Calculated properties

We ran PET-OMat-S (machine-learned potential) on W4Ta2C3N3 (P3m1, trigonal) and found that its incompressibility is 348 GPa.

Experimentally, unstrained Fe3Al (Fm-3m) has a band gap of 0 eV (metallic, no gap). When D03 triiron aluminide (-3.6% uniaxial strain along [111]) is calculated with HSE06, the calculated VBM–CBM gap is 0.00 eV.

As measured, unstrained InTaO4 (P2/c) has a volume of 11.98 Å³/atom (diffraction). When indium tantalate (InTaO4) (Cmcm, orthorhombic) (-2.4% biaxial strain in the (001) plane) is calculated with r2SCAN, the V/N is 14.4 Å3/atom.

When Ba2AuCuAs2 (P-6m2) is calculated with PET-OMat-S (machine-learned potential), the enthalpy of formation is -0.82 eV per atom.

As measured, C12H9NOS2 (P21/c) at ambient pressure has a volume of 11.04 Å³/atom (100 K, diffraction). We ran HSE06+D3(BJ) on C12H9NOS2 (P21/c, monoclinic) (at 2 GPa) and found that its V/N is 9.6 Å3/atom.

When Au3CuLa2Sb4 (P-4m2, tetragonal) is calculated with PET-MAD-S 1.6 (machine-learned potential), the elastic stiffness coefficient c11 is 91.33 GPa, the elastic stiffness coefficient c12 is 94.78 GPa, the elastic stiffness coefficient c13 is 84.58 GPa, the elastic stiffness coefficient c33 is 100.2 GPa and the elastic stiffness coefficient c44 is 15.29 GPa.

We ran TPSS on InSbSeTe2 (R3m, rhombohedral) (at 8 GPa) and found that its reflectivity at 589 nm is 60.06 %, its real part of the complex refractive index at 589 nm is 4.714, its k at 589 nm is 3.815, its real part of the complex refractive index at 193 nm is 1.411 and its k at 193 nm is 2.054.

When CoFeIr8 (Cmmm, orthorhombic) is calculated with MACE-MPA-0 (machine-learned potential), the incompressibility is 336 GPa.

We ran r2SCAN on SnRaCl6 (R-3, rhombohedral) and found that its elastic stiffness coefficient c13 is 17.22 GPa, its elastic stiffness coefficient c33 is 67.48 GPa, its elastic stiffness coefficient c44 is 14.29 GPa, its Poisson's ratio (Hill) is 0.281, its longitudinal sound speed in the polycrystalline material is 3.065 km s⁻¹ and its isotropic aggregate VS is 1.691 km s⁻¹.

When In2Cd4AsPN8 (Pm, monoclinic) is calculated with PET-OMat-S (machine-learned potential), the enthalpy of formation is 0.06 eV per atom.

We ran PBEsol on BaPtBiO6 (P312) and found that its enthalpy of formation is -1.31 eV per atom.

We ran r2SCAN on MoV2O6 (P-31m, trigonal) (+3.6% biaxial strain in the (0001) plane, other dimensions held) and found that its calculated VBM–CBM gap is 0.00 eV.

We ran PBEsol on PbZn3Te4 (P-43m, cubic) and found that its ρ_calc is 5.908 g cm⁻³, its mean NN distance is 2.718 Å, its length of lattice vector a is 6.356 Å and its ⟨d⟩ from the Zn site to its 4 NNs is 2.673 Å.

We ran PBEsol on GaAlSTeSe (P1) (-0.5% biaxial strain in the (100) plane) and found that its hole effective mass (harmonic mean over directions) is 0.518 mₑ, its optical transition energy (median) is 4.771 eV, its strain energy per atom is 0.410 meV per atom and its mean in-plane stress (negative in compression) is -0.374 GPa.

When Ba6SnO8 (Fm-3m) is calculated with rigid-ion Morse (force field), the longitudinal sound speed in the polycrystalline material is 4.227 km s⁻¹, the isotropic aggregate VS is 2.397 km s⁻¹ and the θD^el is 288.1 K.

When Cd4AgCu3Hf4Mg4 (P-43m, cubic) is calculated with PET-MAD-S 1.6 (machine-learned potential), the incompressibility is 97 GPa.

We ran r2SCAN on Ni6FeIr (P-3m1) and found that its V/N is 11.3 Å3/atom.

Measurements on Ti0.8Mo0.2 (alloy, bcc (β), Im-3m) find a Debye temperature of 305 K (calorimetric, low-temperature specific heat). When MoTi4 (R-3m, rhombohedral) is calculated with r2SCAN, the elastic stiffness coefficient c33 is 239.7 GPa, the elastic stiffness coefficient c44 is 39.01 GPa, the Poisson's ratio (Hill) is 0.348, the longitudinal sound speed in the polycrystalline material is 5.874 km s⁻¹, the isotropic aggregate VS is 2.839 km s⁻¹ and the θD^el is 371.9 K.

We ran OFR2 on SnIn2F6 (C2/m, monoclinic) and found that its enthalpy of formation is -2.13 eV per atom.

When CoFeSi (P63/mmc, hexagonal) is calculated with PBEsol, the net spin moment is 0.71 μB per atom.

When Fe6InSb (P4/mmm) is calculated with SOGGA11, the net spin moment is 1.82 μB per atom.

We ran MACE-MPA-0 (machine-learned potential) on Fe4B3 (C2/c, monoclinic) and found that its enthalpy of formation is -0.32 eV per atom.

When NaF5 (I41/amd, tetragonal) is calculated with r2SCAN, the effective mass of electrons is 0.47 mₑ.

We ran PET-OMat-S (machine-learned potential) on AlGa2N3 (C222, orthorhombic) and found that its V/N is 11.4 Å3/atom.